DFT results

* intermetallic BaRh₂Zn in #166: PBEsol (remark: doubtful) phonon-limited resistivity at 300 K 53.8 μΩ cm
* PbH₂CdO₂Cl₂ in #156: rev-vdW-DF2 computed smallest direct gap 2.957 eV
* SbPTeSe₂ in #8: r²SCAN+D3(BJ) density 5.289 g/cm³, mean distance to the nearest neighbour 2.540 Å, lattice constant a 14.09 Å, lattice constant b 3.909 Å, lattice constant c 10.06 Å, β of the conventional cell 96.33 °
* CaCd₂Sb₂ (calcium cadmium antimonide) in #164, at 8 GPa: r2SCAN lowest optical phonon at the zone centre (negative if imaginary) 58.69 cm⁻¹
* Rb₂CdF₂I₂ in #139, under biaxial strain of -1% in the (001) plane: PBEsol+D3(BJ) computed band gap 2.41 eV
* CsRbLi₂Zn₂O₄ in #21, uniaxial strain ε = -1% along [001]: PBEsol static permittivity 14.8
* intermetallic BaLi₃ in #47, cell parameters taken from BaMg₃: HSE06 (remark: doubtful) density of states within about 0.2 eV of the Fermi level 0.743 states/eV per atom, mean Fermi velocity 3.867 10⁵ m/s
* Rb₂CaZnF₆ (rubidium calcium zinc fluoride) in #225: HSE06 computed smallest direct gap 8.292 eV
* InAl₂GaBAs₅ in #8, (001)-plane biaxial strain: +3%, cell clamped out of plane: MACE-MPA-0 (machine-learned potential) (remark: without LO-TO splitting) top optical phonon 417 cm-1
* AgAl₃Sb₂Te₂ in #115: r2SCAN volume 30.1 Å³/atom
* rocksalt HgS in #225: PBEsol (remark: without LO-TO splitting) top optical phonon 145 cm-1; vs observed: HgS (cinnabar, P3121): highest zone-centre phonon 347.6 cm⁻¹ (powder, Raman spectroscopy)
* B2 TiCo, [001]–[110] shear strain: +6.75%: r²SCAN+SOC net moment 0.44 μB/atom